Relaxed structures from a DFT study of interstitial Ru in HfO2 (P21/c)

They can include metastable forms and reference structures, such as a clean host or a free molecule. Learned potentials proposed many of the starting structures, and made any amorphous part.

A periodic cell (Hf24O48Ru, charge -2), relaxed in DD-RSH-CAM with forces of up to 0.16 eV/Å left:
73
Lattice="5.9776 -5.1817 -5.2301 5.9776 5.1817 -5.2301 3.3847 0 10.4407" pbc="T T T"
O 8.494 0.904 -7.124
Hf 10.162 -0.286 -6.755
Hf 7.325 -2.855 -6.345
O 9.161 -2.011 -6.281
Hf 7.313 2.371 -6.311
O 10.828 1.28 -5.359
O 11.578 -1.367 -5.217
O 6.198 3.945 -5.158
O 6.191 -1.312 -5.132
O 8.053 -3.48 -4.499
Ru 9.245 0.299 -4.385
Hf 9.821 -2.32 -4.272
O 7.847 1.976 -4.314
Hf 11.917 0.149 -3.714
Hf 6.814 0.159 -3.707
O 8.39 -1.15 -3.284
O 5.328 -3.862 -2.742
O 5.265 1.318 -2.729
O 10.543 1.476 -2.633
O 5.816 3.824 -2.572
O 5.737 -1.357 -2.481
O 10.961 -1.352 -2.461
O 7.624 -4.291 -1.839
O 2.445 0.739 -1.811
O 7.628 0.815 -1.845
O 12.764 0.855 -1.827
Hf 9.345 -0.243 -1.594
Hf 14.432 -0.24 -1.572
Hf 4.215 -0.227 -1.52
Hf 6.475 2.357 -1.152
Hf 6.445 -2.819 -1.076
O 8.239 3.409 -0.877
O 3.066 -1.753 -0.794
O 8.139 -1.712 -0.758
O 4.928 1.213 -0.137
O 10.007 1.219 -0.114
O 5.361 -1.262 0.128
O 10.461 -1.301 0.101
O 7.236 1.664 0.747
O 7.182 -3.507 0.77
O 12.314 1.693 0.764
Hf 8.878 -2.394 1.069
Hf 3.783 -2.303 1.137
Hf 8.904 2.773 1.053
Hf 0.893 0.229 1.498
Hf 6.014 0.229 1.514
Hf 11.118 0.194 1.487
O 7.713 -0.91 1.824
O 12.833 -0.887 1.751
O 2.644 -0.775 1.795
O 7.729 4.255 1.793
O 9.567 -3.872 2.468
O 9.552 1.302 2.472
O 4.487 1.366 2.485
O 4.931 -1.262 2.741
O 10.041 -1.35 2.709
O 10.04 3.804 2.7
O 6.781 0.873 3.391
Hf 3.362 -0.188 3.682
Hf 8.481 -0.234 3.678
Hf 5.598 -2.799 4.147
Hf 5.583 2.358 4.13
O 7.298 -1.718 4.412
O 7.302 3.43 4.412
O 9.112 -3.941 5.081
O 4.017 1.238 5.099
O 9.108 1.228 5.07
O 4.502 -1.274 5.339
O 6.326 1.69 6.026
Hf 8.041 -2.411 6.298
Hf 8.053 2.8 6.293
Hf 5.156 0.18 6.736
O 6.867 -0.901 7.012

A periodic cell (Hf24O48Ru, charge +5, net moment 3 μB), relaxed in HSE06 with forces of up to 0.15 eV/Å left:
73
Lattice="5.9776 -5.1817 -5.2301 5.9776 5.1817 -5.2301 3.3847 0 10.4407" pbc="T T T"
O 8.414 0.859 -6.998
Hf 10.07 -0.26 -6.696
O 8.958 -1.818 -6.017
O 10.853 1.186 -5.295
O 6.722 4.285 -5.255
O 11.293 -1.374 -5.16
O 6.207 -1.193 -5.186
O 8.102 1.811 -4.464
O 7.951 -3.56 -4.413
Hf 9.799 -2.365 -4.102
Hf 9.904 2.656 -4.124
Hf 6.991 0.253 -3.786
Hf 12.012 0.156 -3.708
Hf 6.512 -4.897 -3.464
O 8.646 -0.866 -3.483
O 5.352 1.331 -2.706
O 10.441 1.295 -2.712
O 5.126 -3.778 -2.614
O 5.957 -1.411 -2.637
O 10.933 -1.346 -2.517
O 5.731 3.844 -2.545
O 7.619 0.837 -1.86
O 7.583 -4.363 -1.839
Hf 4.571 -0.292 -1.787
O 12.73 0.86 -1.838
O 2.438 0.794 -1.715
Hf 14.444 -0.156 -1.594
Hf 9.347 -0.228 -1.526
Hf 6.569 2.44 -1.155
Hf 6.493 -2.824 -1.03
O 8.199 3.454 -0.914
O 8.205 -1.764 -0.832
O 3.132 -1.629 -0.838
O 9.941 1.249 -0.127
O 5.449 -1.335 0.045
Ru 2.553 -0.004 -0.011
O 4.361 0.889 0.004
O 10.504 -1.256 0.087
O 7.009 1.713 0.699
O 7.217 -3.505 0.797
O 12.24 1.756 0.791
Hf 8.906 -2.369 1.062
Hf 8.877 2.761 1.055
Hf 11.099 0.22 1.485
Hf 6.001 0.148 1.554
O 2.667 -0.801 1.694
O 7.715 -0.867 1.798
O 12.826 -0.844 1.82
O 7.73 4.269 1.791
O 9.585 -3.843 2.497
O 9.512 1.339 2.477
O 4.428 1.351 2.53
O 4.882 -1.346 2.693
O 10.004 -1.302 2.671
O 10.04 3.824 2.66
O 6.737 0.906 3.399
Hf 3.411 -0.151 3.712
Hf 8.433 -0.163 3.667
Hf 5.561 -2.82 4.127
Hf 10.541 -2.663 4.083
Hf 5.591 2.413 4.135
Hf 10.646 2.358 4.061
O 7.251 -1.684 4.392
O 7.459 3.461 4.49
O 9.019 -3.854 5.145
O 4.041 1.256 5.108
O 9.152 1.367 5.119
O 4.449 -1.263 5.312
O 6.269 1.72 6.104
Hf 7.975 -2.364 6.22
Hf 7.899 2.734 6.345
Hf 5.079 0.143 6.708
O 6.884 -0.826 7.029

A periodic cell (Hf24O48Ru, charge +1, net moment 1 μB), relaxed in HSE06 with forces of up to 0.18 eV/Å left:
73
Lattice="5.9776 -5.1817 -5.2301 5.9776 5.1817 -5.2301 3.3847 0 10.4407" pbc="T T T"
O 8.588 0.931 -7.092
Hf 10.412 -0.2 -6.921
Hf 7.28 -2.827 -6.342
Hf 7.273 2.402 -6.301
O 9.095 -1.769 -6.124
O 10.886 1.266 -5.37
O 11.403 -1.268 -5.172
Ru 8.546 0.007 -5.232
O 6.23 3.933 -5.157
O 6.196 -1.269 -5.097
O 8.077 -3.434 -4.459
O 7.988 1.779 -4.337
Hf 9.817 -2.404 -4.169
Hf 9.808 2.827 -4.126
Hf 12.002 0.21 -3.73
Hf 6.679 0.195 -3.556
O 8.504 -0.928 -3.38
O 5.374 -3.846 -2.78
O 10.399 1.322 -2.748
O 5.217 1.367 -2.662
O 5.896 3.808 -2.581
O 5.737 -1.338 -2.461
O 10.887 -1.321 -2.547
O 7.617 -4.333 -1.822
O 2.464 0.839 -1.791
O 7.581 0.832 -1.776
O 12.716 0.861 -1.835
Hf 14.443 -0.211 -1.563
Hf 4.168 -0.222 -1.476
Hf 9.346 -0.206 -1.522
Hf 6.482 -2.799 -1.083
Hf 6.462 2.38 -1.064
O 3.033 -1.747 -0.779
O 8.183 -1.725 -0.816
O 8.199 3.432 -0.83
O 4.879 1.248 -0.084
O 9.987 1.251 -0.118
O 5.366 -1.254 0.121
O 10.485 -1.254 0.09
O 7.193 -3.444 0.799
O 7.194 1.729 0.82
O 12.29 1.717 0.782
Hf 8.916 -2.375 1.077
Hf 8.92 2.804 1.079
Hf 0.964 0.221 1.466
Hf 6.029 0.209 1.533
Hf 11.126 0.203 1.494
O 7.757 -0.862 1.803
O 2.672 -0.834 1.78
O 12.888 -0.841 1.75
O 7.744 4.324 1.773
O 9.555 -3.842 2.476
O 4.455 1.342 2.499
O 9.586 1.319 2.517
O 4.941 -1.342 2.724
O 10.073 -1.323 2.721
O 10.039 3.838 2.703
O 6.752 0.857 3.425
Hf 3.37 -0.213 3.703
Hf 8.47 -0.213 3.7
Hf 5.578 -2.81 4.124
Hf 5.576 2.376 4.121
O 7.299 -1.737 4.402
O 7.3 3.452 4.381
O 9.131 -3.929 5.077
O 4.009 1.257 5.1
O 9.071 1.265 5.141
O 4.508 -1.259 5.332
O 6.3 1.743 6.027
Hf 8.01 -2.387 6.283
Hf 8.034 2.8 6.264
Hf 5.147 0.211 6.729
O 6.876 -0.856 7.026

A periodic cell (Hf24O48Ru, charge +5, net moment 1 μB), relaxed in DD-RSH-CAM with forces of up to 0.14 eV/Å left:
73
Lattice="5.9776 -5.1817 -5.2301 5.9776 5.1817 -5.2301 3.3847 0 10.4407" pbc="T T T"
O 8.415 0.856 -7.007
Hf 10.069 -0.257 -6.702
O 8.952 -1.813 -6.018
O 10.866 1.188 -5.303
O 6.687 4.243 -5.254
O 11.288 -1.367 -5.158
O 6.194 -1.195 -5.179
O 8.109 1.806 -4.463
O 7.986 -3.56 -4.406
Hf 9.799 -2.369 -4.101
Hf 9.914 2.635 -4.144
Hf 6.992 0.25 -3.779
Hf 12.022 0.148 -3.706
Hf 6.509 -4.891 -3.514
O 8.645 -0.864 -3.475
O 5.353 1.32 -2.703
O 10.458 1.293 -2.722
O 5.138 -3.787 -2.625
O 5.945 -1.402 -2.626
O 10.928 -1.345 -2.511
O 5.729 3.855 -2.548
O 7.591 -4.36 -1.88
O 7.622 0.847 -1.864
O 12.75 0.872 -1.85
Hf 4.574 -0.298 -1.737
O 2.424 0.766 -1.655
Hf 14.454 -0.163 -1.59
Hf 9.342 -0.225 -1.527
Hf 6.556 2.443 -1.153
Hf 6.503 -2.832 -1.044
O 8.189 3.464 -0.914
O 8.201 -1.758 -0.823
O 3.097 -1.629 -0.845
O 9.956 1.253 -0.137
O 5.435 -1.342 0.038
Ru 2.553 -0.004 -0.01
O 4.396 0.931 0.003
O 10.489 -1.26 0.096
O 7.023 1.712 0.694
O 7.227 -3.522 0.774
O 12.244 1.751 0.782
Hf 8.875 2.756 1.049
Hf 8.898 -2.368 1.065
Hf 5.991 0.156 1.549
Hf 11.103 0.218 1.487
O 2.681 -0.773 1.634
O 7.695 -0.879 1.81
O 12.824 -0.854 1.823
O 7.733 4.262 1.803
O 9.61 -3.841 2.504
O 4.431 1.347 2.535
O 9.518 1.338 2.47
O 4.858 -1.348 2.686
O 9.987 -1.3 2.682
O 10.037 3.828 2.655
O 6.735 0.912 3.386
Hf 8.423 -0.155 3.665
Hf 3.411 -0.142 3.718
Hf 5.57 -2.821 4.125
Hf 10.532 -2.642 4.103
Hf 5.593 2.418 4.14
Hf 10.646 2.362 4.061
O 7.241 -1.666 4.416
O 7.445 3.463 4.496
O 4.047 1.252 5.111
O 9.157 1.36 5.118
O 9.032 -3.847 5.152
O 4.443 -1.26 5.308
O 6.279 1.71 6.104
Hf 7.965 -2.357 6.234
Hf 7.912 2.732 6.343
Hf 5.079 0.135 6.701
O 6.876 -0.829 7.069

A periodic cell (Hf24O48Ru, charge +5, net moment 3 μB), relaxed in DD-RSH-CAM with forces of up to 0.11 eV/Å left:
73
Lattice="5.9776 -5.1817 -5.2301 5.9776 5.1817 -5.2301 3.3847 0 10.4407" pbc="T T T"
O 8.418 0.865 -7.011
Hf 10.067 -0.255 -6.695
O 8.948 -1.802 -6.001
O 10.861 1.185 -5.293
O 6.732 4.29 -5.256
O 11.285 -1.378 -5.156
O 6.2 -1.192 -5.188
O 8.113 1.794 -4.481
O 7.96 -3.574 -4.426
Hf 9.797 -2.365 -4.099
Hf 9.904 2.651 -4.128
Hf 6.994 0.248 -3.786
Hf 12.017 0.154 -3.705
Hf 6.516 -4.895 -3.47
O 8.643 -0.872 -3.47
O 5.356 1.325 -2.706
O 10.451 1.295 -2.715
O 5.136 -3.785 -2.617
O 5.946 -1.404 -2.634
O 10.924 -1.344 -2.512
O 5.726 3.85 -2.545
O 7.587 -4.353 -1.853
O 7.627 0.852 -1.875
Hf 4.566 -0.293 -1.781
O 12.739 0.869 -1.85
O 2.432 0.788 -1.701
Hf 14.444 -0.153 -1.592
Hf 9.342 -0.223 -1.524
Hf 6.57 2.445 -1.157
Hf 6.495 -2.824 -1.03
O 8.191 3.466 -0.905
O 8.199 -1.753 -0.819
O 3.122 -1.615 -0.825
O 9.95 1.252 -0.13
O 5.444 -1.342 0.044
Ru 2.553 -0.004 -0.01
O 4.35 0.884 0.005
O 10.495 -1.259 0.09
O 7.013 1.704 0.684
O 7.223 -3.514 0.784
O 12.246 1.746 0.778
Hf 8.903 -2.371 1.062
Hf 8.874 2.761 1.054
Hf 11.103 0.216 1.483
Hf 6.001 0.146 1.551
O 2.673 -0.795 1.68
O 7.706 -0.876 1.809
O 12.818 -0.859 1.834
O 7.724 4.259 1.806
O 9.592 -3.842 2.498
O 4.436 1.349 2.526
O 9.521 1.336 2.471
O 4.875 -1.347 2.692
O 9.994 -1.302 2.674
O 10.031 3.826 2.664
O 6.743 0.916 3.383
Hf 8.429 -0.161 3.665
Hf 3.41 -0.147 3.709
Hf 5.565 -2.818 4.128
Hf 10.541 -2.659 4.088
Hf 5.594 2.414 4.136
Hf 10.648 2.358 4.059
O 7.244 -1.674 4.405
O 7.455 3.47 4.506
O 9.023 -3.847 5.146
O 4.05 1.256 5.105
O 9.16 1.37 5.116
O 4.44 -1.263 5.315
O 6.276 1.708 6.094
Hf 7.973 -2.365 6.219
Hf 7.897 2.729 6.347
Hf 5.079 0.14 6.711
O 6.88 -0.836 7.043

A periodic cell (Hf24O48Ru, charge +1, net moment 1 μB), relaxed in DD-RSH-CAM with forces of up to 0.27 eV/Å left:
73
Lattice="5.9776 -5.1817 -5.2301 5.9776 5.1817 -5.2301 3.3847 0 10.4407" pbc="T T T"
O 8.584 0.93 -7.091
Hf 10.407 -0.198 -6.918
Hf 7.284 -2.826 -6.343
Hf 7.274 2.407 -6.301
O 9.09 -1.768 -6.111
O 10.896 1.267 -5.373
O 11.393 -1.272 -5.169
Ru 8.545 0.006 -5.232
O 6.222 3.931 -5.155
O 6.185 -1.27 -5.094
O 8.083 -3.446 -4.469
O 7.994 1.777 -4.352
Hf 9.817 -2.409 -4.169
Hf 9.804 2.826 -4.125
Hf 12.003 0.208 -3.731
Hf 6.684 0.194 -3.559
O 8.508 -0.928 -3.38
O 5.377 -3.849 -2.782
O 10.408 1.321 -2.753
O 5.228 1.363 -2.667
O 5.885 3.813 -2.576
O 5.734 -1.334 -2.459
O 10.877 -1.321 -2.543
O 7.625 -4.32 -1.836
O 2.471 0.847 -1.805
O 7.588 0.843 -1.791
O 12.723 0.873 -1.849
Hf 14.439 -0.208 -1.563
Hf 4.168 -0.218 -1.478
Hf 9.345 -0.203 -1.523
Hf 6.483 -2.799 -1.082
Hf 6.464 2.383 -1.065
O 3.027 -1.735 -0.769
O 8.175 -1.714 -0.804
O 8.19 3.444 -0.816
O 4.888 1.25 -0.087
O 9.996 1.254 -0.122
O 5.356 -1.256 0.125
O 10.475 -1.257 0.094
O 7.203 -3.456 0.784
O 7.201 1.717 0.804
O 12.298 1.706 0.771
Hf 8.915 -2.377 1.078
Hf 8.916 2.802 1.079
Hf 0.963 0.217 1.468
Hf 6.033 0.207 1.533
Hf 11.128 0.2 1.495
O 7.75 -0.873 1.817
O 12.881 -0.851 1.765
O 2.664 -0.843 1.793
O 7.735 4.312 1.788
O 9.565 -3.844 2.472
O 4.466 1.34 2.495
O 9.596 1.319 2.512
O 4.93 -1.34 2.727
O 10.063 -1.322 2.726
O 10.029 3.84 2.707
O 6.761 0.869 3.411
Hf 3.367 -0.21 3.703
Hf 8.469 -0.211 3.701
Hf 5.579 -2.808 4.124
Hf 5.58 2.378 4.122
O 7.289 -1.726 4.416
O 7.293 3.464 4.396
O 9.141 -3.927 5.074
O 4.019 1.259 5.096
O 9.08 1.269 5.137
O 4.498 -1.261 5.336
O 6.308 1.731 6.013
Hf 8.009 -2.388 6.282
Hf 8.033 2.797 6.265
Hf 5.151 0.208 6.728
O 6.868 -0.868 7.039

A periodic cell (Hf24O48Ru, charge +3, atomic moments summing to 1 μB), relaxed in r2SCAN with forces of up to 0.28 eV/Å left:
73
Lattice="5.9776 -5.1817 -5.2301 5.9776 5.1817 -5.2301 3.3847 0 10.4407" pbc="T T T"
Hf 10.426 -0.253 -6.963
O 8.51 0.86 -7.033
O 9.085 -1.741 -6.123
O 10.47 1.042 -5.253
O 11.402 -1.305 -5.176
O 6.591 -1.05 -5.227
Ru 8.53 -0.003 -5.24
O 6.216 3.966 -5.174
O 8.088 -3.422 -4.456
O 7.975 1.734 -4.357
Hf 9.85 -2.466 -4.15
Hf 9.789 2.821 -4.111
Hf 11.956 0.167 -3.693
Hf 6.634 0.246 -3.518
O 8.55 -0.868 -3.447
O 5.348 -3.853 -2.73
O 10.392 1.345 -2.691
O 5.185 1.378 -2.65
O 5.898 3.796 -2.601
O 5.735 -1.336 -2.521
O 10.875 -1.338 -2.538
O 7.609 -4.342 -1.829
O 2.448 0.841 -1.791
O 7.579 0.827 -1.779
O 12.707 0.881 -1.82
Hf 14.419 -0.188 -1.565
Hf 4.131 -0.242 -1.489
Hf 9.363 -0.179 -1.524
Hf 6.512 -2.77 -1.123
Hf 6.459 2.375 -1.048
O 8.172 -1.747 -0.887
O 2.995 -1.767 -0.796
O 8.194 3.425 -0.832
O 4.867 1.209 -0.077
O 10.009 1.252 -0.116
O 5.333 -1.329 0.088
O 10.436 -1.259 0.075
O 7.042 -3.453 0.744
O 7.19 1.712 0.818
O 12.274 1.741 0.847
Hf 8.879 -2.408 1.055
Hf 8.895 2.815 1.068
Hf 0.974 0.235 1.468
Hf 6.027 0.181 1.524
Hf 11.082 0.173 1.483
O 12.866 -0.834 1.739
O 7.739 -0.888 1.779
O 2.658 -0.849 1.77
O 7.718 4.332 1.779
O 9.513 -3.847 2.468
O 4.452 1.321 2.501
O 9.57 1.331 2.498
O 10.053 -1.352 2.651
O 4.955 -1.342 2.722
O 10.016 3.853 2.688
O 6.749 0.842 3.411
Hf 3.361 -0.222 3.701
Hf 8.489 -0.174 3.653
Hf 5.588 -2.782 4.135
Hf 10.657 -2.827 4.07
Hf 5.572 2.36 4.121
Hf 10.595 2.459 4.11
O 7.425 -1.736 4.446
O 7.278 3.462 4.371
O 9.134 -3.86 5.101
O 3.974 1.251 5.097
O 9.043 1.298 5.136
O 4.516 -1.258 5.322
O 6.274 1.75 6.021
Hf 8.008 2.8 6.238
Hf 7.956 -2.419 6.312
Hf 5.129 0.216 6.718
O 6.859 -0.846 7.018

A periodic cell (Hf24O48Ru, charge -1, atomic moments summing to 1 μB), relaxed in r2SCAN with forces of up to 0.15 eV/Å left:
73
Lattice="5.9776 -5.1817 -5.2301 5.9776 5.1817 -5.2301 3.3847 0 10.4407" pbc="T T T"
O 8.443 0.787 -7.043
Hf 10.193 -0.22 -6.754
Hf 7.3 -2.81 -6.316
Hf 7.316 2.337 -6.334
O 9.038 -1.75 -6.043
O 10.886 1.229 -5.365
O 6.209 -1.225 -5.172
O 11.346 -1.247 -5.11
O 6.202 3.892 -5.123
O 8.064 1.699 -4.49
O 7.821 -3.184 -4.297
Hf 9.754 -2.262 -4.121
Hf 6.877 0.239 -3.744
Hf 12.005 0.23 -3.717
O 8.638 -0.752 -3.452
O 5.32 1.319 -2.76
O 5.256 -3.856 -2.723
O 10.459 1.348 -2.74
O 5.842 -1.367 -2.585
O 10.915 -1.308 -2.501
O 5.741 3.824 -2.48
O 7.618 -4.396 -1.816
O 2.514 0.85 -1.811
O 7.618 0.873 -1.825
O 12.753 0.858 -1.823
Hf 4.27 -0.276 -1.573
Hf 9.346 -0.195 -1.542
Hf 14.456 -0.243 -1.547
Hf 6.485 -2.831 -1.147
Hf 6.45 2.359 -1.082
O 3.125 -1.879 -0.958
O 8.246 -1.784 -0.891
O 8.147 3.447 -0.753
O 4.872 1.274 -0.165
O 9.987 1.238 -0.127
O 5.597 -1.357 0.003
O 10.495 -1.274 0.1
O 7.234 -3.506 0.763
O 7.178 1.682 0.792
O 12.303 1.707 0.801
Ru 3.286 0.31 0.852
Hf 3.859 -2.352 0.99
Hf 8.924 -2.408 1.05
Hf 8.884 2.78 1.089
Hf 5.981 0.139 1.497
Hf 11.132 0.19 1.5
Hf 0.809 0.17 1.559
O 7.744 -0.922 1.778
O 12.849 -0.88 1.769
O 7.724 4.282 1.813
O 2.406 -1.172 1.951
O 9.558 -3.875 2.473
O 9.553 1.306 2.474
O 4.455 1.394 2.495
O 10.054 -1.37 2.699
O 10.05 3.827 2.714
O 4.971 -1.359 2.758
O 6.747 0.841 3.399
Hf 3.358 -0.284 3.683
Hf 8.464 -0.235 3.657
Hf 5.588 -2.832 4.133
Hf 5.581 2.355 4.122
O 7.305 -1.749 4.392
O 7.29 3.437 4.396
O 9.098 -3.953 5.074
O 4.023 1.209 5.095
O 9.1 1.251 5.075
O 4.492 -1.296 5.343
O 6.311 1.709 6.017
Hf 8.063 -2.382 6.272
Hf 8.029 2.78 6.29
Hf 5.146 0.189 6.737
O 6.877 -0.878 6.977
